With r2SCAN meta-GGA, we obtain for GeSb2SeTe3 (R3m) a density of states within about 0.4 eV of the Fermi energy of 0.324 states/eV per atom. With MACE-MPA-0 (machine-learned potential), we obtain for the (112̄0) facet of wurtzite CuCl (7.7-Å-thick slab) a surface formation energy of 0.0 J/m². With PET-OMat-S (machine-learned potential), we obtain for the (100) facet of orthorhombic B₃Sb₂As (Imm2, orthorhombic) (7.2-Å-thick slab) a surface formation energy of 1.2 J/m². With DFT-LDA, we obtain for the (101̄0) facet of hexagonal FeSe (iron selenide) (P6₃/mmc, hexagonal) (12.9-Å-thick slab) a density of states within about 0.2 eV of the Fermi energy of 1.176 states/eV per atom, a spin polarisation of the electronic states near the Fermi level of -39.18 % and a largest local spin magnetic moment μ_spin of 2.014 μ_B. Calculations on a 2D sheet of CrOCl with DFT-LDA yield a largest local spin magnetic moment μ_spin of 2.672 μ_B. With DFT-LDA, we obtain for benitoite (BaTiSi₃O₉) a computed largest eigenvalue gap in the neighborhood of the Fermi level of 3.197 eV and a computed energy gap between occupied and unoccupied states of 3.197 eV. With DFT (PBE), we obtain for geikielite (MgTiO₃) a density of 3.788 g/cc, a mean nearest-neighbour (NN) spacing of 1.915 angstrom, an a-axis lattice constant of 5.100 angstrom and an avg. distance from Mg to its 6 NNs of 2.123 angstrom. In experiments on MgTiO3 (R-3), the density is 3.895 g/cm³ (geikielite) and a = 5.054, c = 13.898 Å (ilmenite, ceramic, hexagonal setting, X-ray diffraction). With EAM (force field), we obtain for the (100) facet of monoclinic intermetallic Co₄Pt₂Ni (C2/m, monoclinic) (8.5-Å-thick slab) a surface formation energy of 2.4 J/m². Calculations on a 2D sheet of rhombohedral AlSb (aluminum antimonide) (R3̄m, rhombohedral) (number of layers: 1) with r²SCAN+D3(BJ) (remark: doubtful) yield a workfunction of 4.3 eV. When AlSb (zincblende, F-43m) is measured, the work function is 4.86 eV. With DFT-LDA, we obtain for monoclinic TaNbCN (Cm, monoclinic) (remark: doubtful: it includes the strain energy of another functional's geometry) a ΔHf of -0.9 eV/atom. Calculations on the point defect Li_Zn× (10-fold site) in rhombohedral Li₂Zn₂PAs (R3m, rhombohedral) (in-plane biaxial strain of +1.2%, (0001) orientation (pseudocubic {111}), 24-atom simulation cell) with LDA+U (remark: doubtful) yield a total spin moment ms of the cell of 0.004 μ_B and a largest local spin magnetic moment μ_spin of 0.000 μ_B. With DFT (PBEsol), we obtain for the (010) facet of monoclinic intermetallic MoFeAl₆ (C2/m, monoclinic) (5.5-Å-thick slab) (remark: doubtful) a mean nearest-neighbour (NN) spacing of 2.583 angstrom, a slab thickness between the outermost nuclei of 3.978 angstrom and a shortest interatomic distance of 2.427 angstrom. Calculations on In4Se3S (Pm) with PBE+D3(BJ) yield an electron effective mass m* of 0.09 m0. With DFT (PBEsol), we obtain for the (112̄0) facet of rhombohedral In₄NP₂As (R3m, rhombohedral) (4.0-Å-thick slab) a mean nearest-neighbour (NN) spacing of 2.343 angstrom, a slab thickness between the outermost nuclei of 3.061 angstrom and a shortest interatomic distance of 2.057 angstrom. With DFT (PBE), we obtain for GaAl3PSbAs2 (Amm2) a density of 3.858 g/cc, a mean nearest-neighbour (NN) spacing of 2.465 angstrom, an a-axis lattice constant of 4.100 angstrom, a b-axis length of 8.217 angstrom, a cell parameter along the c axis of 11.58 angstrom and an avg. distance from Sb to its 4 NNs of 2.608 angstrom. With MACE-MPA-0+D3(BJ) (machine-learned potential), we obtain for the point defect Bi_Sn (site 2 of 2) in trigonal TiSn₃Se₈ (titanium tin selenide) (P3̄m1, trigonal) (1 of 9 replaced) a substitution energy E_sub of 0.8 eV. Calculations on monoclinic BiScSb₂Se₂Te₄ (Pm, monoclinic) with SevenNet-0 (machine-learned potential) yield a cell volume per atom of 32 Å3/atom. Calculations on a 2D sheet of trigonal TiS₂ (titanium sulfide) (P3̄m1, trigonal) (4 layers thick) with LDA (VWN) yield a density of states within about 0.2 eV of the Fermi energy of 0.192 states/eV per atom. With WC, we obtain for the (110) facet of zinc-blende AlAs (4.0-Å-thick slab) a computed Eg of 2.0 eV. Measurements on bulk AlAs (cubic, F-43m) find a band gap of 2.16 eV (indirect). With DFT (PBEsol), we obtain for the point defect Ni_Co× in orthorhombic intermetallic CoNi₃ (Cmmm, orthorhombic) (Co-rich limit, 32-atom supercell) a defect formation enthalpy ΔHf of -0.1 eV. With r2SCAN meta-GGA, we obtain for the point defect Mg_Al× (4-fold site) in orthorhombic MgAl₂O₄ (magnesium aluminum oxide) (Imma, orthorhombic) (28-atom cell, chemical potentials of the pure elements) (remark: doubtful: it includes the strain energy of another functional's geometry) a defect formation enthalpy ΔHf of 3.9 eV. Calculations on the (010) surface of TiSi (Cmmm) (22.7 Å film) with DFT (PBEsol) yield a mean nearest-neighbour (NN) spacing of 2.616 angstrom, a slab thickness between the outermost nuclei of 20.72 angstrom and a shortest interatomic distance of 2.615 angstrom. Calculations on ScAlN2 (P-4m2) with revTPSS yield a harmonic average of the effective mass of holes over crystal directions of 1.904 m0 and an enthalpy of mixing ΔH_mix from the F4̄3m end members AlN and ScN of 117.3 meV atom⁻¹. Calculations on the (010) facet of monoclinic Sb₂SeTe₂ (Pm, monoclinic) (10.5-Å-thick slab) with rSCAN yield an IP of 5.0 eV. With DFT (PBE), we obtain for the (101) facet of tetragonal CaCo₂As₂ (calcium cobalt arsenide) (I4/mmm, tetragonal) (3.7-Å-thick slab) a density of states within about 0.2 eV of the Fermi energy of 0.758 states/eV per atom, a spin polarisation of the electronic states near the Fermi level of -7.91 % and a largest local spin magnetic moment μ_spin of 0.068 μ_B. With DFT-LDA, we obtain for triclinic PbC₂O₄ (P1̄, triclinic) a harmonic average of the effective mass of holes over crystal directions of 1.473 m0. With DFT-LDA, we obtain for a film with its surfaces parallel to the (001) planes of intermetallic W₂Mo (approximately 14 Å thick, with Nb on the outermost W sites) a density of states within about 0.2 eV of the Fermi energy of 0.937 states/eV per atom. With SevenNet-l3i5 (machine-learned potential), we obtain for monoclinic MgSiO₃ (C2/m, monoclinic) (remark: without LO-TO splitting) a top zone-centre optical mode of 1009 cm^-1. Experiment gives MgSiO3 (R-3) a highest zone-centre phonon of 802 cm⁻¹ (powder, 293 K, Raman spectroscopy). Calculations on a neutral Al vacancy (next to 4 Ag and 8 Al) in Ag3Al4 (I4/mmm) (35-atom cell, Ag-rich) with DFT (PBEsol) (remark: doubtful) yield a defect formation enthalpy ΔHf of 0.8 eV. With DFT (PBE), we obtain for the (110) facet of face-centered cubic Co (5.0-Å-thick slab) a workfunction of 4.4 eV. As measured, Co (fcc, Fm-3m) has a work function of 5 eV. Calculations on rhombohedral Na₂Sb₄O₁₁ (R3̄c, rhombohedral) with r2SCAN meta-GGA yield an a-axis lattice constant of 6.235 angstrom and a cell parameter along the c axis of 35.65 angstrom. Calculations on the point defect V_Te× (next to 3 W) in hexagonal TaWTe₄ (tantalum tungsten telluride) (P6̄m2, hexagonal) (24-atom cell, chemical potentials of the pure elements) with MACE-MPA-0 (machine-learned potential) (remark: doubtful: it includes the strain energy of another functional's geometry) yield a defect formation enthalpy ΔHf of 2.4 eV.